tetragonal RuSn2 (I4/mcm, No. 140) (-0.8% biaxial strain in the (100) plane) was studied in hybrid DFT (HSE06), where its density of states N(E) averaged over approximately EF ± 0.2 eV equals 0.459 states/eV per atom, its strain-induced change in total energy equals 2.131 meV atom⁻¹ and its average in-plane stress (tensile positive) equals -2.170 GPa.
Within DFT (r2SCAN), monoclinic BaSnS2 (Pm, No. 6) is found to have an effective mass of electrons of 0.35 mₑ.
tetragonal zircon BiVO4 (+2.25% biaxial strain in the (001) plane, other dimensions held) was studied in hybrid DFT (HSE06) (remark: without LO-TO splitting), where its highest-frequency Γ mode without LO–TO splitting equals 878 cm^-1. Measurements on unstrained BiVO4 (I41/amd) find a highest zone-centre phonon of 858 cm⁻¹ (Raman).
orthorhombic La2SSe2 (Immm, No. 71) was studied in DFT (PBEsol), where its static dielectric constant equals 15.7.
tetragonal CsMgSb (P4/nmm, No. 129) was studied in DFT (PBEsol), where its bulk modulus B0 equals 19 GPa.
CaPtO3 (Cmcm) was studied in evGW@r2SCAN, where its calculated smallest direct gap equals 3.780 eV.
ZrTi3Ta4Si4 (Amm2) was studied in r2SCAN+SOC (remark: doubtful: the cell and its end members may not have kept one structure), where its energy of mixing ΔE_mix (reference states: ZrTaSi and TiTaSi, both in space group I4/mmm) equals 15.20 meV atom⁻¹.
Within PBE0-1/3, MgBi2O6 (P42/mnm) (+1% uniaxial strain along [001]) is found to have a calculated band gap of 2.32 eV. In the lab, unstrained MgBi2O6 (P42/mnm) shows a band gap of 1.8 eV (powder, optical band gap).
Within hybrid DFT (HSE06), 2H-SiGe (at 4 GPa) is found to have a calculated band gap of 0.90 eV. Experimentally, Si0.5Ge0.5 (alloy, amorphous) has an optical gap of 1.43 eV (film, hydrogenated a-Si,Ge:H, about 50 at.% Ge, magnetron sputtered, Tauc plot).
rutile SnO2 (P42/mnm) (+0.8% uniaxial strain along [110]) was studied in BEEF-vdW (remark: without LO-TO splitting), where its highest-frequency Γ mode without LO–TO splitting equals 696 cm^-1. As measured, unstrained SnO2 (P42/mnm) has a highest zone-centre phonon of 781 cm⁻¹ (Raman).
Within DFT (PBEsol), tetragonal VCo3Ga2 (P4/mmm, No. 123) is found to have a formation energy of -0.29 eV atom⁻¹.
Within hybrid DFT (HSE06), tetragonal HfNiGa (I4mm, No. 107) is found to have a Debye temperature from elastic constants of 309.9 K.
rhombohedral PrYO2 (R-3m, No. 166) was studied in MACE-MPA-0 (machine-learned potential), where its softest optical mode frequency at q = 0 (negative if unstable) equals 87.44 cm^-1.
Within OFR2, orthorhombic VWCN (Pmn21, No. 31) (remark: doubtful: it includes the strain energy of another functional's geometry) is found to have a formation energy of -0.74 eV atom⁻¹.
Within PET-OMat-S (machine-learned potential), monoclinic SrCaO4 (C2, No. 5) (-3% biaxial strain in the (001) plane) is found to have a strain-induced change in total energy of 11.21 meV atom⁻¹ and an average in-plane stress (tensile positive) of -4.286 GPa.
MgCu2GeSe4 (I-42m) (+3% uniaxial strain along [001], other dimensions held) was studied in PET-OMat-S (machine-learned potential) (remark: without LO-TO splitting), where its highest-frequency Γ mode without LO–TO splitting equals 276 cm^-1.